DFT results

* Cu3Sc5In2S10 (space group P3m1): r2SCAN+rVV10 mean atomic volume 19.7 Å^3/atom
* Sr12Ca4BiAs3Te10 (space group Pm): r2SCAN+rVV10 mean atomic volume 35.5 Å^3/atom
* half-Heusler TiRuSb (space group F-43m): r²SCAN mean atomic volume 19.2 Å^3/atom
* Ti11IrO24 (space group C2): r2SCAN+U mean atomic volume 11.6 Å^3/atom
* Ba2La4O3N3 (space group P-3m1): r2SCAN+rVV10 mean atomic volume 18.9 Å^3/atom
* RuNb8O9 (space group Pmmm): r²SCAN mean atomic volume 12.3 Å^3/atom
* GeSi3C4 (space group P6_3mc): r2SCAN+rVV10 mean atomic volume 10.7 Å^3/atom
* Ge2As2Te5 (space group R3m): rev-vdW-DF2 mean atomic volume 28.3 Å^3/atom
* Zn5Se4S (space group R3m): r²SCAN mean atomic volume 22.1 Å^3/atom
* NaBeAlTe3 (space group C2/c): r2SCAN+rVV10 mean atomic volume 28.2 Å^3/atom
* CuAlSi2O6 (space group C2/c): r²SCAN mean atomic volume 10.0 Å^3/atom
* Ag2CdSiO4 (space group Pc): r²SCAN mean atomic volume 14.1 Å^3/atom
* Co5Ge (space group C2/m): r²SCAN mean atomic volume 11.1 Å^3/atom
* Hf5Ge3Si2O20 (space group I-4): r²SCAN mean atomic volume 10.1 Å^3/atom
* La4Ti3O12 (space group R-3): HSE06 mean atomic volume 12.2 Å^3/atom [measured: volume 12.33 Å³/atom (diffraction)]
* K3Cu2GeP3 (space group Cmcm): r²SCAN mean atomic volume 23.1 Å^3/atom
* LiZnBeAlSe4 (space group Pc): r2SCAN+rVV10 mean atomic volume 21.1 Å^3/atom
* Hf3C2Sb2 (space group P-3m1): PBEsol mean atomic volume 18.7 Å^3/atom
* TlScW2O8 (space group P-3m1): r2SCAN+rVV10 mean atomic volume 17.8 Å^3/atom
* Zr9C6As4 (space group P-3m1): r²SCAN mean atomic volume 15.7 Å^3/atom
* NaY5W12O32 (space group P2/m): r²SCAN mean atomic volume 12.7 Å^3/atom
* Pb5ThHf4O15 (space group R3c): r²SCAN mean atomic volume 15.0 Å^3/atom
* CuMg2AlS4 (space group Pmn2_1): r²SCAN mean atomic volume 20.5 Å^3/atom
* Ba16AcSn15O47F (space group P1): B3LYP mean atomic volume 15.0 Å^3/atom